* Rb2CrO4 [Pnma], (102) surface, no spin: r²SCAN+U surface energy 0.28 J/m²
* Zn3In2Ge3Te9 [P3m1]: r²SCAN+rVV10 volume 28.2 Å³ per atom
* Mg5Ta4O15 [P1]: HSE06 hybrid DFT calculated least direct gap 5.26 eV
* ordered Mn3Fe2Ge1.5Si1.5 [P-62m]: r2SCAN meta-GGA magnetic moment 1.72 μB per atom
* Sc2Nb2Al3 [P6/mmm]: r2SCAN meta-GGA formation energy -0.44 eV per atom
* NbO-type WN(1 0 0) surface: RPBE adsorption energy of H by RPBE -0.17 eV, adsorption energy of OH by RPBE -0.54 eV, adsorption energy of H less that of OH by RPBE 0.37 eV
* Co4(TeO6)(TeO3)2 [P-1]: r²SCAN+U+rVV10 exfoliation energy 19.5 meV/Å²
* Ba8Pd8O23(0 0 1) surface [P-1], on: cation: r2SCAN meta-GGA adsorption energy of H2O on a metal or metalloid ion -1.03 eV, adsorption energy of CO on a metal or metalloid ion less that of H2O -0.22 eV
* Zr4NbC5 [I4/mmm]: r2SCAN meta-GGA density 6.78 g/cm³, energy above competing phases 17 meV/atom, cohesive energy 7.66 eV/atom, states at Fermi level 0.21 per eV per atom
* Na2Ta5N8 [P2/m]: r2SCAN meta-GGA density 10.03 g/cm³, energy above competing phases 62 meV/atom, cohesive energy 6.49 eV/atom, states at Fermi level 0.23 per eV per atom
* BaCaCdGa2GeO8 [Pc]: r²SCAN+U, scaled to measurement energy of Mn²⁺'s emission from r2SCAN+U 2.31 eV
* Sb2SeS2 [C2/m]: r²SCAN+rVV10 volume 27.1 Å³ per atom
* Y2HfN3 [C2/m]: r2SCAN meta-GGA shear modulus 151 GPa, Young's modulus 364 GPa
* calcite-type FeBO3 [R-3c]: r²SCAN+U density 4.23 g/cm³, energy above competing phases -20 meV/atom; vs measured: density = 4.28 g/cm³ (trigonal, 298 K, X-ray density)
* Cs2Hf2O5 [C2/m]: r2SCAN meta-GGA density 6.38 g/cm³, energy above competing phases 39 meV/atom, cohesive energy 6.17 eV/atom
* BeF2(0 0 1) surface [Cm]: r²SCAN+rVV10 (remark: may be polar) surface energy 1.23 J/m²
* BaMn4FeGaAs2 [P4/mmm]: r2SCAN meta-GGA shear modulus 40 GPa, Young's modulus 101 GPa
* CuVO3 [Pnma]: r²SCAN+U magnetic moment 0.00 μB per atom
* TiNb2S6 [P-3m1]: DFT-LDA shear modulus 40 GPa, Young's modulus 99 GPa
* Ba2CaB6O12 [R-3]: r2SCAN meta-GGA bulk modulus 56 GPa
* AgBiS2 [P3121]: r²SCAN+rVV10 volume 22.6 Å³ per atom; vs measured: AgBiS2 (P-3m1): volume = 22.79 Å³/atom (diffraction)
* C14 MgCo2(0001) surface [P63/mmc]: r2SCAN meta-GGA surface energy 1.77 J/m²
* KCu2Au3(10-10) surface [P6/mmm]: r²SCAN+rVV10 surface energy 1.02 J/m²
* Mg6Cr5VO24 [P21/m]: r²SCAN+U (remark: the magnetic order is undecided) magnetic moment 0.03 μB per atom